DFT results

| crystal | symmetry | system | method | remark | result | experiment |
|---|---|---|---|---|---|---|
| Rh | Fm-3m | - | DFT (PBEsol) | - | mean atomic volume 13.5 Å³/atom | volume = 13.75 Å³/atom (diffraction) |
| Rb6AuCuO2 | #187 | (0001) in-plane biaxial strain of +3.6%, no out-of-plane cell relaxation | PBE+D4 | - | theoretical band gap 0.93 eV | - |
| cesium | #229 | uniaxially strained by -1.6% along [001] | vdW-DF2 | - | electronic density of states near the Fermi level (within about 0.2 eV) 0.973 states/eV per atom; average v_F 6.447 10⁵ m/s | - |
| Ru2Ni | #12 | - | RPBE | - | theoretical band gap 0.00 eV | - |
| Mg2Pb | Fm-3m | -1% uniaxial strain along [110] | PET-OMat-S (machine-learned potential) | - | strain energy 0.412 meV per atom; longitudinal stress in uniaxial tension (+) or compression (−) -0.495 GPa | - |
| NiAs-type titanium monosulfide | - | +0.75% biaxial strain parallel to (0001) | r2SCAN meta-GGA | - | mean atomic volume 15.0 Å³/atom | unstrained TiS (P63/mmc): volume = 15.18 Å³/atom (diffraction) |
| CuTlC2O6 | #148 | - | LDA+U | - | theoretical band gap 0.00 eV | - |
| Fe2PtNi5 | #123 | uniaxially strained by -0.5% along [001] | DFT (PBEsol) | - | electronic density of states near the Fermi level (within about 0.2 eV) 0.807 states/eV per atom; electron spin polarization in an energy window around E_F -60.35 %; maximum atom-resolved spin moment 2.919 μB; strain energy 0.177 meV per atom; longitudinal stress in uniaxial tension (+) or compression (−) -0.892 GPa | - |
| Al4SbAs3 | P-43m | - | HSEsol | - | theoretical E_g (direct) 1.323 eV | - |
| ZrVSi2 | #47 | - | DFT (PBE) | - | electronic density of states near the Fermi level (within about 0.2 eV) 0.737 states/eV per atom; average v_F 3.790 10⁵ m/s | - |
| CSi7 | #38 | uniaxially strained by -1% along [010] | DFT (PBEsol) | - | unit cell dimension a 3.639 Å; b 7.291 Å; lattice parameter c 10.41 Å; D_calc 2.508 g/cm^3; mean NN distance 2.136 Å; minimum first-shell coordination distance d_min of C 1.980 Å | - |
| FeCoB | Ima2 | - | MACE-MPA-0 (machine-learned potential) | - | mean atomic volume 8.8 Å³/atom | - |
| Ni6BSi2 | #189 | - | DFT (PBE) | - | electronic density of states near the Fermi level (within about 0.2 eV) 0.439 states/eV per atom | - |
| delta-niobium nitride | - | 5 GPa | rev-vdW-DF2 | - | theoretical band gap 0.00 eV | NbN (δ, cubic, Fm-3m) at ambient pressure: band gap = 0 eV (a metal, no gap) |
| Ta2MoCo9 | #160 | - | PW91 | doubtful: it includes the strain energy of another functional's geometry | heat of formation -0.17 eV atom⁻¹ | - |
| Bi2RuTiO6 | #148 | - | DFT (PBE) | doubtful: it includes the strain energy of another functional's geometry | heat of formation -1.50 eV atom⁻¹ | - |